compound; symmetry; system; method; result; experimental value
SrS₄O₁₃; C2/c, No. 15; -; r2SCAN meta-GGA; "strongest infrared line 1406 cm-1; strongest infrared line's intensity 1147 km/mol; total infrared intensity 9889 km/mol; highest polar longitudinal frequency 1449 cm-1"; -
KP; P212121; holes; HSE06 + SOC; "Seebeck coefficient at 900 K (doping 1e+18 per cm³) 744 μV/K; Seebeck coefficient at 900 K (doping 1e+19 per cm³) 546 μV/K; Seebeck coefficient at 900 K (doping 1e+20 per cm³) 351 μV/K; Seebeck coefficient at 900 K (doping 1e+21 per cm³) 180 μV/K"; -
LiBF4·H2O; Pnna; F 1s core level, reference: LiF, in space group 225; r2SCAN meta-GGA; "binding energy shift 1.87 eV; initial state part of the shift 1.52 eV; screening part of the shift 0.35 eV"; -
SrAc₂H₄S₂; I4/mmm, No. 139; -; r2SCAN meta-GGA; "mean on site force constant (Sr) 83 N/m; mean on site force constant (Ac) 137 N/m; mean on site force constant (H) 39 N/m; mean on site force constant (S) 91 N/m"; -
DyVO₄ (dysprosium vanadate); I4₁/amd, No. 141; evaluated at temperature T = 300 K; r2SCAN meta-GGA; "lattice thermal conductivity within one 100 nm grain (a) 5.1 W/(m K); lattice thermal conductivity within one 100 nm grain (b) 5.1 W/(m K); lattice thermal conductivity within one 100 nm grain (c) 6.7 W/(m K)"; -
thenardite-type cadmium orthosilicate; -; -; r2SCAN meta-GGA; "energy above hull 0.0 meV/atom; cohesive energy 4.67 eV/atom; density 6.01 g/cm³"; -
HoOCl (holmium oxychloride); P4/nmm, No. 129; -; r2SCAN meta-GGA; "rms displacement along one axis at 298 K (Ho) 0.076 Å; rms displacement along one axis at 298 K (O) 0.081 Å; rms displacement along one axis at 298 K (Cl) 0.111 Å"; -
Pb2As2O5; P21/c; at 300 K; r2SCAN meta-GGA; "frequency below which heat is carried in 100 nm grains (50%) 27 cm-1; frequency below which heat is carried in 100 nm grains (90%) 145 cm-1"; -
ErCoC₂; Amm2, No. 38; -; r2SCAN meta-GGA; "resistivity at 300 K (a) 41 μΩ cm; resistivity at 300 K (b) 72 μΩ cm; resistivity at 300 K (c) 56 μΩ cm"; -
Na₂MnGeO₄; Pc, No. 7; -; r²SCAN+U; "energy above hull 0.0 meV/atom; density 3.56 g/cm³"; -
InSiS3; P-31m; electrons; HSE06 + SOC; "Seebeck coefficient at 900 K (doping 1e+18 per cm³) -471 μV/K; Seebeck coefficient at 900 K (doping 1e+19 per cm³) -281 μV/K; Seebeck coefficient at 900 K (doping 1e+20 per cm³) -150 μV/K"; -
BaZn₂Sb₂; Pnma, No. 62; evaluated at temperature T = 300 K; r²SCAN+rVV10; "lattice thermal conductivity 1.5 W/(m K); isotopically pure lattice thermal conductivity 1.5 W/(m K); lattice thermal conductivity in 100 nm grains 1.2 W/(m K); lattice thermal diffusivity 1.0 mm²/s; isochoric heat capacity 1.47 MJ/(m³ K); heat capacity weighted anharmonic linewidth percent of frequency 2.2"; thermal conductivity = 1.6 W/(m K) (295 K, less the electrons' part, room-temperature lattice thermal conductivity)